Simulation summary

## rubidium hexafluorotantalate (No. 225), +2% uniaxial strain along [001], other dimensions held
r2SCAN meta-GGA results
lowest optical phonon at the zone centre (negative if imaginary): 16.14 cm⁻¹
mean electronic relative permittivity: 1.642
long-wavelength refractive index (mean over directions): 1.281
birefringence (extraordinary less ordinary index): -0.002

## Ag3Al (Cmmm)
HSE06 hybrid DFT results
lowest optical phonon at the zone centre (negative if imaginary): 37.98 cm⁻¹

## VCo3 (Pm-3m)
DFT (PBEsol) results
volume: 10.4 Å³ per atom
experiment: VCo3 (P6/mmm): volume = 11.21 Å³/atom (diffraction)

## Mn4ZrHf (No. 216)
HSE06 hybrid DFT results
density of states within about 0.2 eV of the Fermi level: 0.668 states/eV per atom
spin polarisation near the Fermi level: -39.66 %
largest spin moment on one atom: 3.816 μB

## Ru2Co2Ni (P2/m)
PBEsol+DMFT results
largest lasting moment of a d shell in the paramagnet: 1.184 μB
largest instantaneous moment of a d shell: 1.737 μB
mass enhancement of the quasiparticles: 2.464

## mercury(II) molybdate (No. 15), -1.2% biaxial strain in the (100) plane
r2SCAN meta-GGA results
remark: without LO-TO splitting
top optical phonon: 929 cm⁻¹

## lutetium sulfide (No. 70)
DFT (PBEsol) results
density: 6.380 g/cm³
mean distance to the nearest neighbour: 2.641 Å
lattice constant a: 7.649 Å
lattice constant b: 10.69 Å
lattice constant c: 22.72 Å
mean distance from the Lu site to its 6 nearest neighbours: 2.655 Å
experiment: Lu2S3 (corundum, R-3c): density = 6.26 g/cm³

## NaHSe (C2)
WC results
remark: doubtful
hole mass (harmonic mean over directions): 1.272 m_e

## RhAg2O2F (No. 164)
r2SCAN meta-GGA results
mean electron mass: 1.48 electron masses

## Ti5HfN6 (No. 123)
DFT (PBEsol) results
volume: 9.7 Å³ per atom

## BiZnP (No. 24)
DFT (PBEsol) results
energy of formation: 0.05 eV per atom

## SnAg2Pd3 (No. 10)
r2SCAN meta-GGA results
volume: 16.5 Å³ per atom